| Formula | Space group | Method | Average volume per atom [Å³ per atom] | measured |
|---|---|---|---|---|
| Ho3Al10 | Immm | PBE | 20 | - |
| Zr3Co3In3H2 | P-62m | r2SCAN | 15 | - |
| Ge2VO6 | Pmn21 | r²SCAN+U | 9 | - |
| NaGe2N3 | Cmc21 | r2SCAN | 12 | - |
| GdSiTe3 | R-3 | r²SCAN+rVV10 | 34 | - |
| Na4LiB3O6 | Im-3m | PBE | 13 | - |
| BaCdO2 | Pnma | r²SCANh | 17 | volume 16.86 Å³/atom (diffraction) |
| Mo6Fe7 | R-3m | PBE | 13 | - |